Q: What does DFT-r2SCAN give for the (210) surface of B2 ScMg (Pm-3m)?
A: The work function is 3.5 eV.

Q: What does the Bethe-Salpeter equation for an X-ray absorption spectrum (on r2SCAN's bands) give for Sr4PtO6 (R-3c)?
A: The cross-section at the first peak of the O K edge by the Bethe-Salpeter equation is 2.10 Mb.

Task: estimate the r2SCAN+rVV10 result for RbNaO (P4/nmm).
Answer: density 3.96 g/cm³, energy above competing phases -17 meV/atom and cohesive energy 2.87 eV/atom

Task: estimate the DFT-PBEsol result for Ni₂SbTe (P6̄m2).
Answer: energy of formation -0.3 eV/atom

Q: What does DFT-r2SCAN give for GdTe2 (Immm)?
A: The reflectance at 58.4 nm by TDDFT is 1.58 %, the reflectance at 30.4 nm by TDDFT is 0.26 %, the depth of absorption at 58.4 nm by TDDFT is 54.2 nm and the depth of absorption at 30.4 nm by TDDFT is 32.4 nm.

Q: What does a thermal average over PBEsol's bands (fitted to HSE06's, with spin-orbit coupling) give for ZnAlSbTe (R3m)?
A: The electrons' conductivity mass on HSE06's bands is 0.155 mₑ.

Task: estimate the DFT-r2SCAN result for InVO4 (Cmcm).
Answer: lattice thermal conductivity along a at 300 K by the Boltzmann equation in r2SCAN 14.84 W/(m K), lattice thermal conductivity along b at 300 K by the Boltzmann equation in r2SCAN 9.22 W/(m K), lattice thermal conductivity along c at 300 K by the Boltzmann equation in r2SCAN 11.37 W/(m K), free path beyond which half of the heat is carried at 300 K by the Boltzmann equation in r2SCAN 79.5 nm, mean lattice thermal conductivity with one isotope of each element at 300 K by the Boltzmann equation in r2SCAN 11.82 W/(m K) and share of the heat-carrying phonons' scattering that is by four-phonon collisions at 300 K by the Boltzmann equation in r2SCAN 7.0 %

Task: estimate the DFT-r2SCAN result for Ho₂Rh₃Sn₅ (Cmc2₁).
Answer: bulk modulus 112 GPa

Q: What does DD-r2SCANH with spin-orbit coupling give for potassium thioantimonate (I4̄3m)?
A: The computed band gap is 4.4 eV.

Task: estimate the DFT-r2SCAN result for monoclinic YAM(201̄) surface.
Answer: surface energy 1.3 J/m2

Task: estimate the Boltzmann equation in r2SCAN result for Sr₂ZnO₃ (C2/c).
Answer: share of the lattice thermal conductivity that is tunnelling between modes at 300 K by the Boltzmann equation in r2SCAN 26.15 %, ratio of the best direction's lattice thermal conductivity to the worst's at 300 K by the Boltzmann equation in r2SCAN 1.38, lattice thermal conductivity in its worst direction at 300 K by the Boltzmann equation in r2SCAN 1.59 W/(m K), mean width of the phonons, as a share of their frequency, at 300 K by the Boltzmann equation in r2SCAN 4.29 % and mean lattice thermal conductivity in r2SCAN at 300 K 1.97 W/(m K)

Q: What does Boltzmann equation in the hybrid HSE06 give for CuGeAsTe (I2₁2₁2₁) (temperature: 300)?
A: The mean lattice thermal conductivity at 300 K by the Boltzmann equation in HSE06 is 7.37 W/(m K), the lattice thermal conductivity in its worst direction at 300 K by the Boltzmann equation in HSE06 is 7.00 W/(m K), the ratio of the best direction's lattice thermal conductivity to the worst's at 300 K by the Boltzmann equation in HSE06 is 1.12, the mean width of the phonons, as a share of their frequency, at 300 K by the Boltzmann equation in HSE06 is 1.33 % and the share of the lattice thermal conductivity that is tunnelling between modes at 300 K by the Boltzmann equation in HSE06 is 1.27 %.

Q: What does r2SCAN+rVV10 give for the (112) surface of MgCdSe2 (P-4m2)?
A: The surface energy is 0.6 J/m2.

Task: estimate the DFT-r2SCAN result for Y₃Cu₅(021) surface (Cmcm).
Answer: surface energy 1.3 J/m2

Task: estimate the r2SCAN+rVV10 result for Ba₄Nd₄Zn₃PtO₁₅ (P6₃mc).
Answer: shear modulus 61 GPa and Young's modulus 156 GPa

Task: estimate the Boltzmann equation in r2SCAN+rVV10, with Al's mass set to 69.7 result for chalcopyrite CuAlS2 (I-42d) (temperature: 300, mass of: Al, mass: 69.7).
Answer: mean lattice thermal conductivity at 300 K by the Boltzmann equation in r2SCAN, with one element's mass changed 10.79 W/(m K), lattice thermal conductivity in its best direction at 300 K by the Boltzmann equation in r2SCAN, with one element's mass changed 11.22 W/(m K), lattice thermal conductivity in its worst direction at 300 K by the Boltzmann equation in r2SCAN, with one element's mass changed 10.57 W/(m K), ratio of the best direction's lattice thermal conductivity to the worst's at 300 K by the Boltzmann equation in r2SCAN, with one element's mass changed 1.06, mean lattice thermal conductivity with one isotope of each element at 300 K by the Boltzmann equation in r2SCAN, with one element's mass changed 10.85 W/(m K) and mean width of the phonons, as a share of their frequency, at 300 K by the Boltzmann equation in r2SCAN, with one element's mass changed 2.75 %

Task: estimate the DFT-r2SCAN result for NaSrHfSbO₆(311) surface (F4̄3m).
Answer: surface energy 1.6 J/m2

Q: What does DFT-r2SCAN give for Ni₇PtSi₈ (P1̄)?
A: The ratio of the second-greatest to the greatest of the three principal plasma energies is 0.94, the share of sunlight that a flat surface absorbs is 47 %, the transmittance of daylight through a film 10 nm thick is 23 %, the plasmonic quality −ε1/ε2 at 633 nm is 0.00, the reflectance at 633 nm is 48 % and the contrast of the reflectance between polarisations at 633 nm is 6 points.

Task: estimate the r2SCAN+U result for AlV₃O₆ (C2) (remark: the magnetic order is undecided).
Answer: net moment 0.2 μB/atom

Experiment gives YNbO4 (C2/c) a volume of 12.22 Å³/atom (diffraction).
Task: estimate the r2SCAN, at 300 K with vibrations result for fergusonite YNbO4 (C2/c).
Answer: volume at 300 K with vibrations by r2SCAN 12.46 Å³ per atom

Task: estimate the Boltzmann equation in r2SCAN result for layered hexagonal MgMoN₂.
Answer: share of the lattice thermal conductivity that is tunnelling between modes at 300 K by the Boltzmann equation in r2SCAN 0.25 %, ratio of the best direction's lattice thermal conductivity to the worst's at 300 K by the Boltzmann equation in r2SCAN 2.20, lattice thermal conductivity in its worst direction at 300 K by the Boltzmann equation in r2SCAN 30.50 W/(m K), mean width of the phonons, as a share of their frequency, at 300 K by the Boltzmann equation in r2SCAN 0.42 %, mean lattice thermal conductivity at 300 K by the Boltzmann equation in r2SCAN 55.00 W/(m K) and mean lattice thermal conductivity in r2SCAN at 300 K in grains of 20 nm 13.6 W/(m K)

Experiment gives MgCO3 (R-3c) a static permittivity of 8.1 (291 K, at 200 kHz).
Task: estimate the DFT-r2SCAN result for calcite-type magnesium carbonate.
Answer: static permittivity 6

Task: estimate the isotropic Eliashberg theory in r2SCAN result for Nb7B4C4 (Immm).
Answer: superconducting temperature by isotropic Eliashberg theory 0.5 K

Q: What does r2SCAN+rVV10 give for Sc₆NiTe₂ (P6̄2m)?
A: The density is 5.03 g/cm³, the energy above competing phases is -15 meV/atom, the cohesive energy is 4.67 eV/atom and the states at Fermi level is 1.07 per eV per atom.

Q: What does DFT-r2SCAN give for Pd₁₂Cu₆Te (R3̄)?
A: The energy of formation is -0.1 eV/atom.

Task: estimate the DFT-r2SCAN result for Cu2MgGeSeS3 (Cm).
Answer: energy of formation -0.7 eV/atom

Q: What does r2SCAN, of the electrons alone, at long wavelengths give for ordered Hg₀.₂Cd₀.₈Te (I4̄)?
A: The birefringence is 0.001 and the refractive index is 2.913.

Task: estimate the Boltzmann equation in r2SCAN+D4 result for AlGeSe₃ (R3̄) (temperature: 300).
Answer: mean lattice thermal conductivity at 300 K by the Boltzmann equation in r2SCAN 6.37 W/(m K), lattice thermal conductivity in its worst direction at 300 K by the Boltzmann equation in r2SCAN 1.53 W/(m K), ratio of the lattice thermal conductivity in r2SCAN with dispersion forces at 300 K in the best direction to that in the worst 5.7, mean width of the phonons, as a share of their frequency, in r2SCAN with dispersion forces at 300 K 1.9 % and share of the lattice thermal conductivity that is tunnelling between modes at 300 K by the Boltzmann equation in r2SCAN 3.00 %

Q: What does r2SCAN, from the Fermi surface give for ScZr₄Te₈ (C2/m)?
A: The mean plasma frequency is 2.31 eV.

Task: estimate the r2SCAN+rVV10 result for Si2BP (I-42d).
Answer: density 2.69 g/cm³, energy above competing phases 36 meV/atom and cohesive energy 5.08 eV/atom

Task: estimate the DFT-r2SCAN result for CuInSiSe₄ (I4̄).
Answer: net moment 0.0 μB/atom

Task: estimate the r2SCAN, harmonic result for MnCo2Al4 (R-3m).
Answer: top of the phonon spectrum by r2SCAN 411 cm⁻¹, lowest phonon among the waves that double the cell (negative if imaginary) by r2SCAN 93 cm⁻¹, ratio of the lowest phonon gap's upper edge to its lower (1 if there is no gap) by r2SCAN 1 and harmonic heat capacity per volume at 298 K by r2SCAN 2.724 MJ/(m³·K)